Calculated properties

trigonal Te (P3_121)
functional: PET-MAD-S 1.6+D3(BJ) (machine-learned potential)
volume: 34.9 Å³ per atom
observed: volume = 34.00 Å³/atom (diffraction)

In3N2P (P3m1)
functional: PET-OMat-S (machine-learned potential)
volume: 19.2 Å³ per atom

Ir3TiO8 (Cmmm), -2% uniaxial strain along [001]
functional: DFT-PBEsol
volume: 10.6 Å³ per atom

A15 PbV3 (Pm-3n), +1.6% uniaxial strain along [111]
functional: DFT (LDA)
volume: 14.8 Å³ per atom
observed: unstrained PbV3 (Pm-3n): volume = 15.04 Å³/atom (diffraction)